Simulation summary

Calculations on Y2SnTe in P4/mmm, #123 with r²SCAN+rVV10 yield a volume of 29.5 Å³/atom.
With r²SCAN+U, we obtain for Cu16Mg7TiO32 in C2, #5 a volume of 11.2 Å³/atom.
Calculations on Na5Gd4Si4O16F in I-4 with DFT-r2SCAN yield a volume of 12.4 Å³/atom.
Calculations on La23PtAl72 in P-6m2, #187 with DFT-r2SCAN yield a volume of 22.1 Å³/atom.
Calculations on Ti3SnC in Pm-3m, #221 with DFT-r2SCAN yield a volume of 15.2 Å³/atom.
Calculations on TlYO3 in R3c, #161 with DFT-HSE06 yield a volume of 14.4 Å³/atom.
Calculations on La7LuTa8O8N16 in Cm, #8 (treated as non-magnetic) with DFT-HSE06 yield a volume of 13.0 Å³/atom.
Calculations on BaCuSe2 in P4/nmm with HSEsol yield a volume of 24.6 Å³/atom.
With DFT-HSE06, we obtain for RbNb(PO4)2 in C2/m a volume of 16.4 Å³/atom.
Calculations on Ag3Ge5P6 in I-43m, #217 with DFT-r2SCAN yield a volume of 19.9 Å³/atom. Measurements on Ag3Ge5P6 (I-43m) find a volume of 19.64 Å³/atom (diffraction).
Calculations on WIn15Sb8P8 in C2, #5 with r²SCAN+rVV10 yield a volume of 29.4 Å³/atom.
With DFT-r2SCAN, we obtain for Y3C5 in P4/mmm, #123 a volume of 15.0 Å³/atom.
With optB86b-vdW, we obtain for CaSeO4 in I41/a a volume of 12.5 Å³/atom.
Calculations on CaCu3Ga2 in P6/mmm with r²SCAN+rVV10 yield a volume of 15.7 Å³/atom.
With DFT-r2SCAN, we obtain for orthorhombic MnCoSi in Pnma a volume of 12.0 Å³/atom. When it is measured, the volume is 12.34 Å³/atom (diffraction).
Calculations on Ta7S12 in C2/m, #12 with r²SCAN+rVV10 yield a volume of 18.5 Å³/atom.
With DFT-r2SCAN, we obtain for VNiGa in P63/mmc, #194 a volume of 12.8 Å³/atom.
With B3LYP, we obtain for LuY3In4(AsO4)8 in I-42m, #121 a volume of 12.9 Å³/atom.
Calculations on OsGa31Sb8As24 in Cm with r²SCAN+rVV10 yield a volume of 23.9 Å³/atom.
With r²SCAN+rVV10, we obtain for Sm2O2Se in P-3m1, #164 a volume of 18.4 Å³/atom. Experimentally, it has a volume of 18.36 Å³/atom (diffraction).
Calculations on AgAl5S8 in F-43m, #216 with DFT-r2SCAN yield a volume of 18.5 Å³/atom.
With DFT-r2SCAN, we obtain for OsSbTe in P21/c, #14 a volume of 22.5 Å³/atom.
With DFT-r2SCAN, we obtain for NiAs-type nickel monosulfide a volume of 14.0 Å³/atom. In the lab, it shows a volume of 13.60 Å³/atom (diffraction).
With DFT-r2SCAN, we obtain for Lu17Al6HfO36 in P1, #1 a volume of 12.3 Å³/atom.